Q: What does PBE give for SnHfSiO6 (space group P2) (+2% biaxial strain in the (001) plane, other dimensions held)?
A: The average nearest-neighbor distance ⟨d_NN⟩ is 1.783 Å, the min. Hf–1NN distance is 1.949 Å and the longest Hf bond length in the first coordination shell is 1.960 Å.

Q: What does PW91 give for Mg4CdO5 (space group I4/mmm)?
A: The electron band mass is 0.32 m_e.

Q: What does r2SCAN+rVV10 give for Al₄In₂N₅Sb (space group P3m1, #156) (-2% biaxial strain in the (0001) plane)?
A: The theoretical band-gap energy is 0.00 eV.

Task: estimate the optB88-vdW result for TlAuSe₂ (space group I4̄m2, #119).
Answer: electronic density of states near the Fermi level (within about 0.2 eV) 0.813 states/eV per atom and mean magnitude of the group velocity on the Fermi surface 3.682 10⁵ m/s

Q: What does PBEsol give for GaAl₂N₃ (space group P3m1, #156)?
A: The ε(0) is 9.2.

Task: estimate the r2SCAN result for Co₄GeSi₃ (space group R3, #146).
Answer: a-axis length 6.254 Å, cell length c 7.713 Å, D_calc 7.486 g/cc, average nearest-neighbor distance ⟨d_NN⟩ 2.310 Å, min. Co–1NN distance 2.299 Å and longest Co bond length in the first coordination shell 2.760 Å

Q: What does MEAM (force field) give for hexagonal close-packed palladium?
A: The bulk modulus K is 195 GPa.
When Pd (fcc, Fm-3m) is measured, the bulk modulus is 189 GPa.

Q: What does revPBE give for ZnHgSTe (space group P3m1, #156) (remark: without LO-TO splitting)?
A: The highest Γ-point phonon frequency is 296 cm⁻¹.

Q: What does HSE06 give for MoWSe₂Te₂ (space group P3m1, #156) (-1.5% biaxial strain in the (0001) plane)?
A: The theoretical direct band gap is 1.766 eV.

Q: What does optB88-vdW give for Lu₂PN (space group P4/mmm, #123)?
A: The electronic density of states near the Fermi level (within about 0.2 eV) is 0.070 states/eV per atom.

Q: What does SevenNet-0 (machine-learned potential) give for cubic CsPbCl3 (space group Pm-3m) (-1.6% biaxial strain in the (001) plane)?
A: The E_strain is 3.315 meV/atom and the avg. in-plane stress (+ = tension) is -0.894 GPa.

Task: estimate the PBE+D3 result for rutile germanium dioxide (space group P4₂/mnm, #136) (at 2.5 GPa).
Answer: theoretical band-gap energy 1.19 eV
Experiment gives GeO2 (rutile, P42/mnm) at ambient pressure a band gap of 4.68 eV (10 K, optical absorption).